DFT results

At the GGA-PBEsol level, Ti7NbN8 (space group C2/m) shows a volume of 9.5 Å³/atom.

According to rVV10, bct elemental tin (space group I4/mmm) has a volume of 28.8 Å³/atom. In experiments on it, the volume is 29.51 Å³/atom (diffraction).

At the GGA-PBE level, ordered Cd<sub>0.2</sub>Hg<sub>0.4</sub>Zn<sub>0.4</sub>S (space group Imm2) ((010) plane strained biaxially by -0.75%) shows a volume of 23.6 Å³/atom.

According to LAK, L12 SnPt<sub>3</sub> (space group Pm-3m) has a volume of 17.0 Å³/atom. When it is measured, the volume is 16.00 Å³/atom (diffraction).

At the GGA-PBE level, NbSi2CGe2 (space group Imm2) shows a volume of 18.1 Å³/atom.

According to PET-OMAD-S (machine-learned potential), SnMo<sub>6</sub>As (space group Pm-3) has a volume of 15.5 Å³/atom.

At the GGA-PBEsol level, MnKCsF<sub>6</sub> (space group F-43m) shows a volume of 17.6 Å³/atom.

At the GGA-PBE level, VGeSi (space group F222) shows a volume of 13.8 Å³/atom.

According to GGA-PBE, ordered PbZr<sub>0.5</sub>Ti<sub>0.5</sub>O<sub>3</sub> (space group R3m) ((0001) plane strained biaxially by -1%) has a volume of 13.7 Å³/atom.

At the GGA-PBE level, AlGaInSb<sub>3</sub> (space group P3m1) shows a volume of 32.2 Å³/atom.

At the SevenNet-0 (machine-learned potential) level, Cd3F2Br4 (space group I4/mmm) (+0.8% biaxial strain in the (001) plane) shows a volume of 31.8 Å³/atom.

According to r²SCAN, bcc chromium metal has a volume of 11.2 Å³/atom. Measurements on Cr (Im-3m) find a volume of 11.99 Å³/atom (diffraction).

At the GGA-PBE level, HgInO (space group Cmme) shows a volume of 23.8 Å³/atom.

According to PBE+D3(BJ), ordered W<sub>0.5</sub>Mo<sub>0.5</sub>SSe (space group P-6m2) has a volume of 18.5 Å³/atom.

According to GGA-PBE, Rb2TaNbO6 (space group Pmm2) has a volume of 13.9 Å³/atom.

According to PBEsol+D3(BJ), Cu<sub>3</sub>CsS<sub>2</sub> (space group C2/m) has a volume of 17.8 Å³/atom.

At the SCAN level, wurtzite MgO (space group P63mc) (at 1.5 GPa) shows a volume of 10.9 Å³/atom. In the lab, MgO (Fm-3m) at ambient pressure shows a volume of 9.34 Å³/atom (diffraction).

At the LDA level, antimony tritelluride (space group R-3m) shows a volume of 30.9 Å³/atom. Measurements on it find a volume of 31.24 Å³/atom (diffraction).

According to SevenNet-l3i5 (machine-learned potential), AlInO<sub>3</sub> (space group Cm) (ε_[001] = -1.5%, uniaxial) has a volume of 11.8 Å³/atom.

According to GGA-PBEsol, CO2 (space group P42/mnm) has a volume of 9.0 Å³/atom. Experiment gives CO2 (Pa-3) a volume of 14.82 Å³/atom (150 K, diffraction).

According to PBE+U, Ni<sub>2</sub>NaSbO<sub>4</sub> (space group P4/nmm) has a volume of 15.2 Å³/atom.

According to RPBE, AuPt (space group P4/mmm) has a volume of 17.3 Å³/atom.

According to WC, rutile ruthenium oxide (under an applied pressure of 6 GPa) has a volume of 10.2 Å³/atom. When RuO2 (P42/mnm) at ambient pressure is measured, the volume is 10.45 Å³/atom (diffraction).

At the SevenNet-0+D3(BJ) (machine-learned potential) level, ordered WSe<sub>1.25</sub>Te<sub>0.75</sub> (space group P3m1) (ε_[1-100] = -0.5%, uniaxial) shows a volume of 21.7 Å³/atom.